| Compound | Symmetry | Theory | Volume [Å³ per atom] | measured |
|---|---|---|---|---|
| ScFe6Ge6 | P6/mmm | r²SCAN | 13.8 | volume 13.66 Å³/atom (diffraction) |
| cesium thallium cobalt bromide CsTlCoBr₄ | P2₁/m | r2SCAN+U+rVV10 | 33.9 | - |
| copper cadmium fluoride CuCdF₄ | I4/mcm | r2SCAN+U | 12.2 | volume 12.21 Å³/atom (293 K, diffraction) |
| trirutile O₆V₂W | - | r2SCAN+U | 10.7 | volume 10.54 Å³/atom (diffraction) |
| intermetallic NdPtSn | Pnma | r²SCAN | 23.2 | - |
| CsSrMn2Cl8 | P-3 | r2SCAN+U+rVV10 | 29.6 | - |
| calcium ruthenium boride Ca₂Ru₇B₈ | P4₂/m | r²SCAN | 12.1 | - |
| potassium aluminum bromide K₂AlBr₅ | I4mm | r2SCAN+rVV10 | 33.5 | - |
| cesium rubidium potassium fluoride Cs₂RbK₃F₆ | C2/m | r²SCAN | 22.1 | - |
| uranium platinum germanide UPt₂Ge₂ | P4/nmm | r²SCAN | 18.8 | - |
| Sr2Pd6ZnSi | C2/m | r²SCAN | 20.3 | - |
| rubidium cerium plutonium sulfide Rb₃Ce₃PuS₈ | R3̄m | r2SCAN+rVV10 | 30.7 | - |
| sodium lithium aluminum hydride NaLi₂AlH₆ | R3 | r²SCAN | 9.5 | - |
| intermetallic Ba₂Pt₄InGa₃ | P4̄m2 | r²SCAN | 21.8 | - |
| intermetallic Y₃Cu₈In | R3m | r²SCAN | 16.2 | - |
| Ce2Rh6P | Fm-3m | r²SCAN | 16.5 | - |